With ωB97X, we obtain for Sb substituting for Ti in Ruddlesden–Popper Sr₃Ti₂O₇ [I4/mmm] (substituted fraction x = 1/8) (remark: doubtful: the run may have ended in a false, metastable or unconverged electronic or spin state) a calculated widest gap near the Fermi level of 6.004 eV, a net spin moment of the cell of 0.000 μB and a largest spin moment on one atom of 0.000 μB. When undoped Sr3Ti2O7 (I4/mmm) is measured, the band gap is 3.14 eV (powder, UV-visible diffuse reflectance).
Calculations on a neutral Si antisite on the C site in orthorhombic GeSiCSn [I2₁2₁2₁] (periodic cell with 32 atoms) with LC-ωPBE yield a calculated widest gap near the Fermi level of 4.916 eV and a calculated gap between filled and empty levels of 4.916 eV.
With mTASK, we obtain for a two-dimensional crystal of ScBiSb₂Se₆ a calculated widest gap near the Fermi level of 1.700 eV and a calculated gap between filled and empty levels of 1.700 eV.
With HSE06, we obtain for Mo substituting for Ti (site 1 of 2) in orthorhombic barium titanium oxide (BaTiO₃) [C222₁] (substituted fraction x = 1/6) (remark: doubtful: a hybrid seldom loses a moment, so this one has probably kept a false state from its start) a calculated widest gap near the Fermi level of 2.525 eV, a calculated gap between filled and empty levels of 0.000 eV, a net spin moment of the cell of 0.000 μB and a largest spin moment on one atom of 0.000 μB. When undoped BaTiO3 (perovskite, P4mm) is measured, the band gap is 3.3 eV (approximate).